Computed values

DFT-r2SCAN gives CuYMgAsP (Cm) an atomic volume of 20 Å³ per atom.

DFT-PBEsol gives BiSbV2O8 (P2) an atomic volume of 16 Å³ per atom.

DFT-HSE06 predicts that BaGeF6 (R-3m) has an atomic volume of 14 Å³ per atom. Experimentally, BaGeF6 (R-3m) has a volume of 13.63 Å³/atom (diffraction).

DFT-PBEsol gives Hg2Cd2SSe2Te (Amm2) an atomic volume of 29 Å³ per atom.

PBEsol+U gives Sn3AgCa (I4mm) an atomic volume of 27 Å³ per atom.

DFT-HSE06 predicts that In3Al2P2As3 (R3m) has an atomic volume of 25 Å³ per atom.

DFT-HSE06 gives PtPd4La (Cmmm) an atomic volume of 18 Å³ per atom.

HSE06+D3(BJ) gives Lu2YF3Br6 (C2/m) (-0.5% axial strain in the [001] direction) an atomic volume of 27 Å³ per atom.

MACE-MPA-0 (machine-learned potential) predicts that SnCsSbBr6 (P312) has an atomic volume of 47 Å³ per atom.

DFT-HSE06 predicts that Ni5Ta (Cmmm) ((001)-plane biaxial strain: -0.75%) has an atomic volume of 11 Å³ per atom.

DFT-r2SCAN predicts that CdGa4P4Se (R3m) has an atomic volume of 22 Å³ per atom.

DFT-HSE06 gives CuAu-I ordered InGaAs2 (P-4m2) (+2% uniaxial strain along [001]) an atomic volume of 26 Å³ per atom.